Simulation summary

According to r2SCAN, Sr3LaC2N4F5 (Cm, #8) (remark: without LO-TO splitting) has an ω_max(Γ) of 2054 cm⁻¹.
According to r2SCAN, IrCaBO5 (P-1, #2) (remark: has imaginary modes; without LO-TO splitting) has an ω_max(Γ) of 935 cm⁻¹.
According to r²SCAN+rVV10, ZnCd2MgTe4 (I-4, #82) (remark: without LO-TO splitting) has an ω_max(Γ) of 262 cm⁻¹.
According to r²SCAN+rVV10, C6H3F3 (C2/c, #15) (remark: has imaginary modes; without LO-TO splitting) has an ω_max(Γ) of 3223 cm⁻¹.
According to r2SCAN, Cu3SbS3 (P212121, #19) (remark: without LO-TO splitting) has an ω_max(Γ) of 347 cm⁻¹.
At the r²SCAN+U level, Co2Rb2O3 (Pnma, #62) (remark: has imaginary modes; without LO-TO splitting) shows an ω_max(Γ) of 762 cm⁻¹.
At the r2SCAN level, M-fergusonite TaDyO4 (remark: without LO-TO splitting) shows an ω_max(Γ) of 822 cm⁻¹.
According to r²SCAN+rVV10, ZnCs2Br4 (Pnma, #62) (remark: without LO-TO splitting) has an ω_max(Γ) of 231 cm⁻¹.
At the r2SCAN level, CsAlF4·2H2O (C2/c, #15) (remark: without LO-TO splitting) shows an ω_max(Γ) of 3316 cm⁻¹.
At the r2SCAN level, tetragonal LiIO3 (remark: without LO-TO splitting) shows an ω_max(Γ) of 843 cm⁻¹. Measurements on LiIO3 (P63) find a highest zone-centre phonon of 848 cm⁻¹ (single crystal, E1 polar mode, Raman).
According to r2SCAN, Co3Fe (P4/mmm, #123) (remark: without LO-TO splitting) has an ω_max(Γ) of 305 cm⁻¹.
According to r2SCAN, Ga5AgSe8 (C2, #5) (remark: without LO-TO splitting) has an ω_max(Γ) of 275 cm⁻¹.
At the r2SCAN level, CsH2AsO4 (Fdd2) (remark: without LO-TO splitting) shows an ω_max(Γ) of 2686 cm⁻¹.
According to r2SCAN, RbHB2P2O9 (P21/c) (remark: without LO-TO splitting) has an ω_max(Γ) of 2144 cm⁻¹.
According to r2SCAN, Ti6O (P-31m, #162) (remark: without LO-TO splitting) has an ω_max(Γ) of 502 cm⁻¹.
At the r2SCAN level, CuHoPbSe3 (Pnma, #62) (remark: without LO-TO splitting) shows an ω_max(Γ) of 202 cm⁻¹.
According to r²SCAN+U, FeNiAg2F7 (Imma, #74) (remark: without LO-TO splitting) has an ω_max(Γ) of 575 cm⁻¹.
According to r²SCAN+U+rVV10, FeSb2F8 (P-1) (remark: without LO-TO splitting) has an ω_max(Γ) of 549 cm⁻¹.
According to r²SCAN+U, Zr2UBa3O9 (P-3m1, #164) (remark: has imaginary modes; without LO-TO splitting) has an ω_max(Γ) of 765 cm⁻¹.
At the r²SCAN+U level, Lu2V2O7 (P1) (remark: without LO-TO splitting) shows an ω_max(Γ) of 850 cm⁻¹.
According to r²SCAN+rVV10, yellow-phase PbRbI3 (remark: without LO-TO splitting) has an ω_max(Γ) of 123 cm⁻¹.
According to r²SCAN+U, Mg6FeO8 (Fm-3m) (remark: without LO-TO splitting) has an ω_max(Γ) of 603 cm⁻¹.
According to r2SCAN, Sc3CSb (Pm-3m, #221) (remark: has imaginary modes; without LO-TO splitting) has an ω_max(Γ) of 507 cm⁻¹.
According to r2SCAN, FeI3O9 (P63, #173) (remark: without LO-TO splitting) has an ω_max(Γ) of 828 cm⁻¹. Experiment gives it a highest zone-centre phonon of 831 cm⁻¹ (Raman spectroscopy at ambient conditions).
According to r2SCAN, MnPt5 (Cmmm) (remark: without LO-TO splitting) has an ω_max(Γ) of 215 cm⁻¹.
At the r2SCAN level, SnGaBiO5 (C2/c, #15) (remark: has imaginary modes; without LO-TO splitting) shows an ω_max(Γ) of 774 cm⁻¹.
According to r²SCAN+rVV10, PtK2Cl4 (P4/mmm, #123) (remark: without LO-TO splitting) has an ω_max(Γ) of 330 cm⁻¹. As measured, it has a highest zone-centre phonon of 333 cm⁻¹ (vibrational spectroscopy).
At the r2SCAN level, Rb2PtI6O18 (R-3, #148) (remark: without LO-TO splitting) shows an ω_max(Γ) of 817 cm⁻¹.
At the r2SCAN level, MgSnTeO6 (P-31c) (remark: without LO-TO splitting) shows an ω_max(Γ) of 778 cm⁻¹.
According to r2SCAN, CuTiGe (Pnma, #62) (remark: without LO-TO splitting) has an ω_max(Γ) of 288 cm⁻¹.
At the r2SCAN level, TlSbF6 (R-3m) (remark: has imaginary modes; without LO-TO splitting) shows an ω_max(Γ) of 630 cm⁻¹.
At the r2SCAN level, BeLa3SbS7 (P63, #173) (remark: without LO-TO splitting) shows an ω_max(Γ) of 473 cm⁻¹.